DFT results

In experiments on ScCo2Ga (Fm-3m), the saturation moment per atom is 0.125 μB (at 4.2 or 5 K). DFT-r2SCAN predicts that ScCo2Ga (Fm-3m) has a maximum on-site magnetic moment of 1.01 Bohr magnetons, a μ_0M_s of 0.00 T, an abs(P(E_F)) of 0.0 % and a ferromagnetic stabilization energy relative to the lowest competing magnetic order of -23 meV per magnetic atom.

Experiment gives MnFeB2 (alloy, Pnma) a saturation moment per atom of 0.6816 μB (magnetometry). DFT-r2SCAN predicts that MnFeB2 (P2_1/m, no. 11) has a maximum on-site magnetic moment of 2.17 Bohr magnetons, a μ_0M_s of 1.48 T, an abs(P(E_F)) of 17 % and a ferromagnetic stabilization energy relative to the lowest competing magnetic order of 59 meV per magnetic atom.

r2SCAN+rVV10 predicts that KVBr3 (Pnma, no. 62) has a maximum on-site magnetic moment of 2.48 Bohr magnetons, a μ_0M_s of 0.00 T and a ferromagnetic stabilization energy relative to the lowest competing magnetic order of -100 meV per magnetic atom.

DFT-r2SCAN gives LuCo3 (R-3m, no. 166) a maximum on-site magnetic moment of 1.85 Bohr magnetons, a μ_0M_s of 0.88 T, an abs(P(E_F)) of 63 % and a ferromagnetic stabilization energy relative to the lowest competing magnetic order of 70 meV per magnetic atom.

DFT-r2SCAN predicts that CuMnTe2 (I-42d, no. 122) has a maximum on-site magnetic moment of 4.19 Bohr magnetons, a μ_0M_s of 0.42 T, an abs(P(E_F)) of 100 % and a ferromagnetic stabilization energy relative to the lowest competing magnetic order of 74 meV per magnetic atom.

DFT-r2SCAN predicts that Sr4FeAlO8 (P4/mmm) has a maximum on-site magnetic moment of 2.84 Bohr magnetons, a μ_0M_s of 0.27 T, an abs(P(E_F)) of 83 % and a ferromagnetic stabilization energy relative to the lowest competing magnetic order of 22.9 meV per magnetic atom.

r2SCAN+rVV10 gives MgMn2Ga2Ge (P4/nmm, no. 129) a maximum on-site magnetic moment of 3.43 Bohr magnetons, a μ_0M_s of 0.00 T, an abs(P(E_F)) of 0.0 % and a ferromagnetic stabilization energy relative to the lowest competing magnetic order of -34.5 meV per magnetic atom.

DFT-r2SCAN gives Na3CrCl6 (P-31c, no. 163) a maximum on-site magnetic moment of 2.72 Bohr magnetons, a μ_0M_s of 0.15 T and a ferromagnetic stabilization energy relative to the lowest competing magnetic order of 0.0 meV per magnetic atom.

DFT-r2SCAN predicts that MoFeGa4 (F222, no. 22) has a maximum on-site magnetic moment of 2.52 Bohr magnetons, a μ_0M_s of 0.27 T, an abs(P(E_F)) of 99 % and a ferromagnetic stabilization energy relative to the lowest competing magnetic order of 103 meV per magnetic atom.

DFT-r2SCAN gives BaRe2Ir4P2 (P4/mmm, no. 123) a maximum on-site magnetic moment of 0.29 Bohr magnetons, a μ_0M_s of 0.02 T, an abs(P(E_F)) of 9 % and a ferromagnetic stabilization energy relative to the lowest competing magnetic order of 1.4 meV per magnetic atom.

Experiment gives MnO2 (P42/mnm) an ordered moment of 2.34 μB (for Mn). r2SCAN+U predicts that ramsdellite manganese dioxide has a maximum on-site magnetic moment of 2.59 Bohr magnetons, a μ_0M_s of 0.00 T and a ferromagnetic stabilization energy relative to the lowest competing magnetic order of -25 meV per magnetic atom.

DFT-r2SCAN gives AgBeF5 (P4/n, no. 85) a maximum on-site magnetic moment of 0.83 Bohr magnetons, a μ_0M_s of 0.00 T and a ferromagnetic stabilization energy relative to the lowest competing magnetic order of -84 meV per magnetic atom.

DFT-r2SCAN predicts that Fe3Co5Si6 (P-1, no. 2) has a maximum on-site magnetic moment of 2.98 Bohr magnetons, a μ_0M_s of 0.71 T, an abs(P(E_F)) of 97 % and a ferromagnetic stabilization energy relative to the lowest competing magnetic order of 48.1 meV per magnetic atom.

DFT-r2SCAN gives Li2FeCrO4 (P-4m2, no. 115) a maximum on-site magnetic moment of 3.87 Bohr magnetons, a μ_0M_s of 0.00 T and a ferromagnetic stabilization energy relative to the lowest competing magnetic order of -63.2 meV per magnetic atom.

In the lab, Ba2CoO4 (P21/c) shows an ordered moment of 2.69 μB (for Co, at 5 K, by neutron diffraction, on a single crystal). DFT-r2SCAN gives Ba2CoO4 (Cmcm, no. 63) a maximum on-site magnetic moment of 2.93 Bohr magnetons, a μ_0M_s of 0.00 T and a ferromagnetic stabilization energy relative to the lowest competing magnetic order of -8 meV per magnetic atom.

DFT-r2SCAN predicts that Fe2AsP (P21/m) has a maximum on-site magnetic moment of 1.62 Bohr magnetons, a μ_0M_s of 0.00 T, an abs(P(E_F)) of 0.0 % and a ferromagnetic stabilization energy relative to the lowest competing magnetic order of -122 meV per magnetic atom.

r2SCAN+U gives PbMn2O6 (P-31m, no. 162) a maximum on-site magnetic moment of 2.58 Bohr magnetons and a ferromagnetic stabilization energy relative to the lowest competing magnetic order of 0.0 meV per magnetic atom.

r2SCAN+U gives Al2V3O6 (C2/m, no. 12) (remark: the magnetic order is undecided) a maximum on-site magnetic moment of 2.07 Bohr magnetons, a μ_0M_s of 0.00 T and a ferromagnetic stabilization energy relative to the lowest competing magnetic order of -360 meV per magnetic atom.

DFT-r2SCAN gives Ta4FeP (P4/nbm, no. 125) a maximum on-site magnetic moment of 1.47 Bohr magnetons, a μ_0M_s of 0.00 T, an abs(P(E_F)) of 0.0 % and a ferromagnetic stabilization energy relative to the lowest competing magnetic order of -34.2 meV per magnetic atom.

DFT-r2SCAN gives GdOsB2 (Pnma) a maximum on-site magnetic moment of 6.97 Bohr magnetons, a μ_0M_s of 1.59 T, an abs(P(E_F)) of 4 % and a ferromagnetic stabilization energy relative to the lowest competing magnetic order of 11 meV per magnetic atom.

DFT-r2SCAN predicts that Mn2RhP2 (P-4m2, no. 115) has a maximum on-site magnetic moment of 3.27 Bohr magnetons, a μ_0M_s of 0.00 T, an abs(P(E_F)) of 0.0 % and a ferromagnetic stabilization energy relative to the lowest competing magnetic order of -9 meV per magnetic atom.

DFT-r2SCAN gives Ca3GdSbTe3 (Pm-3m, no. 221) (remark: the magnetic order is undecided) a maximum on-site magnetic moment of 7.03 Bohr magnetons, a μ_0M_s of 0.32 T, an abs(P(E_F)) of 22 % and a ferromagnetic stabilization energy relative to the lowest competing magnetic order of 1 meV per magnetic atom.

DFT-PBE predicts that Y5Mo2O12 (C2/m, no. 12) has a maximum on-site magnetic moment of 0.19 Bohr magnetons, a μ_0M_s of 0.00 T and a ferromagnetic stabilization energy relative to the lowest competing magnetic order of -1 meV per magnetic atom.

DFT-r2SCAN predicts that LiCr3O8 (C2/m, no. 12) has a maximum on-site magnetic moment of 2.25 Bohr magnetons, a μ_0M_s of 0.00 T and a ferromagnetic stabilization energy relative to the lowest competing magnetic order of -7 meV per magnetic atom.